Simulation summary

| Compound | Symmetry | Functional | Result | experiment |
|---|---|---|---|---|
| ordered Cs<sub>0.5</sub>KNa<sub>0.5</sub>VO<sub>3</sub>F | P-3m1, No. 164 | HSE06 | theoretical direct band gap 5.44 eV | - |
| Ni2In-type calcium dihydride | - | HSE06 | theoretical direct band gap 3.44 eV | - |
| disodium molybdate | Fddd, No. 70 | PBEsol | theoretical direct band gap 4.16 eV | Na2MoO4 (Fd-3m): optical gap = 4.57 eV (absorption edge from [F(R)hv]^2 plot, UV-Vis diffuse reflectance) |
| LiGaCO<sub>4</sub> | Pnma, No. 62 | PBEsol | theoretical direct band gap 4.27 eV | - |
| CaSc2O4 | Fd-3m | HSE06 | theoretical direct band gap 5.80 eV | - |
| BaLaCuO<sub>4</sub> | C2/m, No. 12 | r2SCAN | theoretical direct band gap 0.19 eV | - |
| RaTaAsO<sub>5</sub> | Pnma, No. 62 | r2SCAN | theoretical direct band gap 2.99 eV | - |
| PbTaF9 | C2/c | HSE06 | theoretical direct band gap 2.78 eV | - |
| K2ZnO2 | Ibam | r2SCAN | theoretical direct band gap 2.67 eV | - |
| RbAg<sub>2</sub>AsS<sub>4</sub> | I222, No. 23 | HSE06 | theoretical direct band gap 1.71 eV | - |
| lithium hexafluorobismuthate | R-3, No. 148 | HSE06 | theoretical direct band gap 5.20 eV | - |
| BaAgScTe<sub>3</sub> | Pnma, No. 62 | HSE06 | theoretical direct band gap 1.06 eV | - |
| TlCuZrSe<sub>3</sub> | Cmcm, No. 63 | HSE06 | theoretical direct band gap 1.09 eV | - |
| cubic Ba<sub>2</sub>BiTaO<sub>6</sub> | - | r2SCAN | theoretical direct band gap 3.01 eV | Ba2BiTaO6 (R-3): band gap = 3.2 eV (film, 40 nm, optical absorption) |
| Tl<sub>2</sub>Cu<sub>2</sub>SiS<sub>4</sub> | C2/c, No. 15 | HSE06 | theoretical direct band gap 2.62 eV | - |
| NaCa2YO4 | I4/mmm | r2SCAN | theoretical direct band gap 4.43 eV | - |
| Li<sub>3</sub>LaBi<sub>2</sub> | P-3m1, No. 164 | HSE06+D3 | theoretical direct band gap 0.91 eV; calculated density 7.16 g cm⁻³; E<sub>compound</sub> − E<sub>competing</sub> phases -37 meV/atom | - |
| A-type scandium sesquioxide | - | HSE06 | theoretical direct band gap 5.64 eV | Sc2O3 (cubic, Ia-3): band gap = 6.0 eV |
| LiCuTe | P6<sub>3</sub>mc, No. 186 | r2SCAN+rVV10 | theoretical direct band gap 1.39 eV | - |
| CaZn<sub>2</sub>As<sub>2</sub> | P-3m1, No. 164 | HSE06 | theoretical direct band gap 1.32 eV | - |
| PtIrBrCl<sub>7</sub> | C222, No. 21 | HSE06 | theoretical direct band gap 2.37 eV | - |
| lithium metaantimonate | Fddd, No. 70 | HSE06 | theoretical direct band gap 4.73 eV | - |
| ReTeSe | P-1 | HSE06 | theoretical direct band gap 1.51 eV | - |
| tetragonal lead(II) tellurite | - | HSE06 | theoretical direct band gap 4.14 eV | - |